DFT results

Compound & Space group & System & experiment & Functional & Remark & Result \\
\hline
V$_2$W$_3$CN$_4$ & P3m1, trigonal & - & - & PBEsol & - & calculated band gap 0.00 eV \\
CaO$_2$ (calcium dioxide) & Pna2$_1$, orthorhombic & - & - & PET-OMat-S (machine-learned potential) & - & volume 12.9 Å³ per atom \\
Al$_4$Se$_3$SCl$_4$ & P1, triclinic & - & - & HSE06+D3 & - & calculated band gap 4.58 eV \\
Ba$_2$CaZn$_3$O$_3$S$_3$ & R3, rhombohedral & biaxial ε$_∥$ = -1.5%, (0001) plane & - & MACE-MPA-0 (machine-learned potential) & - & volume 20.2 Å³ per atom \\
zircon-type hafnium(IV) silicate & - & biaxial ε$_∥$ = +2%, (110) plane & unstrained HfSiO4 (I41/amd): volume = 10.73 Å³/atom (diffraction) & SevenNet-l3i5 (machine-learned potential) & - & volume 11.2 Å³ per atom \\
SrPtZn & P6$_3$/mmc, hexagonal & - & - & r2SCAN & - & Drude plasma energy (mean over directions) 5.096 eV; Drude plasma energy (in the basal plane) 5.547 eV; Drude plasma energy (along c) 4.046 eV; resistivity times mean free path, ρλ (mean over directions) 16.39 10⁻¹⁶ Ω m²; resistivity times mean free path, ρλ (in the basal plane) 14.12 10⁻¹⁶ Ω m²; resistivity times mean free path, ρλ (along c) 24.18 10⁻¹⁶ Ω m² \\
Sr$_4$Sn$_2$TeSe$_5$ & C2/m, monoclinic & in the unit cell of Ca$_4$Sn$_2$TeSe$_5$ & - & PBEsol & - & lowest optical phonon at the zone centre (negative if imaginary) 60.97 cm⁻¹ \\
CdSiF6 & R-3 & - & - & PBEsol & - & lowest optical phonon at the zone centre (negative if imaginary) 106.5 cm⁻¹; mean electronic relative permittivity 2.205; long-wavelength refractive index (mean over directions) 1.485; birefringence (extraordinary less ordinary index) 0.008 \\
Hf2VSe4Te2 & P3m1 & - & - & LDA & doubtful: it includes the strain energy of another functional's geometry & energy of formation -0.92 eV per atom \\
Ba2LaAgF8 & I4/mmm & - & - & r2SCAN & - & volume 18.0 Å³ per atom \\
ScZrInGa & P4mm, tetragonal & - & - & HSE06 & - & calculated band gap 0.00 eV \\
Mo$_2$Se$_3$Te & P-6m2, hexagonal & - & Mo2Se3Te (alloy, P63/mmc): optical gap = 1.42 eV (1 layer, photoluminescence peak) & LDA & - & calculated band gap 0.63 eV \\